DFT results

At the vdW-DF3-opt2 level, CsSmCdSe3 [Cmcm] shows an E_form of -1.4 eV atom⁻¹.
According to HSE06, Ag2PdO2 [Immm] has an E_form of -0.2 eV atom⁻¹.
At the LDA level, thallium selenoiodide (Tl6SeI4) [P4/mnc] shows an E_form of -0.5 eV atom⁻¹. In experiments on Tl6SeI4 (P4/mnc), the formation enthalpy is -609.7 kJ/mol (298 K, EMF).
According to PBE0, Ag2MoI4O14 [C2/c] has an E_form of -0.5 eV atom⁻¹.
According to rVV10, LaNi12B6 [Cmc2_1] has an E_form of -0.3 eV atom⁻¹.
According to BEEF-vdW, with its ensemble's spread, Fe3Al2Si4 [Cmcm] has an E_form of -0.4 eV atom⁻¹.
According to PBE0, AuTeI [P21/c] has an E_form of -0.2 eV atom⁻¹.
At the r2SCAN+rVV10 level, Y5Sn3 [P6_3/mcm] shows an E_form of -0.9 eV atom⁻¹. Experimentally, it has a formation enthalpy of -582.4 kJ/mol (calorimetry).